DFT results

Mg₂AuGaSe₄ [I4̄2m, tetragonal] by HSE06 => calculated electronic band gap 1.91 eV
Cs4NaAg3F12 [I4/mmm] by r²SCAN => calculated electronic band gap 0.44 eV
Na₄Ga₃Ge₃O₁₂Cl [P4̄3n, cubic] by HSE06 => calculated electronic band gap 5.46 eV
NiFeSe₂ [P4̄m2, tetragonal] by HSE06 => calculated electronic band gap 1.03 eV
AuCl6F2 [P-1] by r2SCAN+rVV10 => calculated electronic band gap 0.00 eV
Li₂AgNpO₆ [C2/m, monoclinic] by r²SCAN (remark: Its Ag is formally divalent, but has no moment here. Opposed spins weren't tried, and may lie lower and have a far wider gap, so this state and its values may be false) => calculated electronic band gap 0.51 eV
Sc₇RhCl₁₂ [R3̄, rhombohedral] by HSE06 => calculated electronic band gap 0.55 eV
alpha-sodium aluminium hydride by HSE06 => calculated electronic band gap 5.81 eV
Mn₂TaTe₆ [C2/m, monoclinic] by r2SCAN+rVV10 => calculated electronic band gap 0.00 eV
V₆MoGe₂ [C2/m, monoclinic] by r²SCAN => calculated electronic band gap 0.00 eV
LaPtGa₂Si [I4mm, tetragonal] by r²SCAN => calculated electronic band gap 0.00 eV
27R-carborundum by HSE06 => calculated electronic band gap 2.92 eV [experiment: SiC (α (hexagonal), P63mc): band gap 3.0 eV]
RbCu₂UBr₈ [P1̄, triclinic] by r2SCAN+U => calculated electronic band gap 0.00 eV
Rb6GeF12 [R-3] by HSE06 => calculated electronic band gap 0.00 eV
K2AgNbS4 [Fddd] by HSE06 => calculated electronic band gap 3.06 eV
Y₂AuGe₂ [P4/mbm, tetragonal] by r²SCAN => calculated electronic band gap 0.00 eV
Fr₂TeO₂F₄ [C2/m, monoclinic] by HSE06 => calculated electronic band gap 4.93 eV
La₂NiRh₃ [R3̄m, rhombohedral] by r²SCAN => calculated electronic band gap 0.00 eV
Li6Np2O7 [P-1] by HSE06 => calculated electronic band gap 3.42 eV
inverse spinel dimagnesium titanate [Imma, orthorhombic] by HSE06 => calculated electronic band gap 4.36 eV
rhodium diantimonide [P2₁/c, monoclinic] by HSE06 => calculated electronic band gap 0.12 eV
Cd₂MnTe₃ [P3m1, trigonal] by r2SCAN+rVV10 => calculated electronic band gap 1.57 eV
xenotime yttrium orthophosphate by GW (G0W0@r2SCAN) => calculated electronic band gap 9.25 eV [experiment: optical gap 8.55 eV (powder, 7 K, exciton peak in VUV luminescence excitation spectrum)]
Ca₆N₃HBr₂ [P3̄m1, trigonal] by HSE06 => calculated electronic band gap 3.31 eV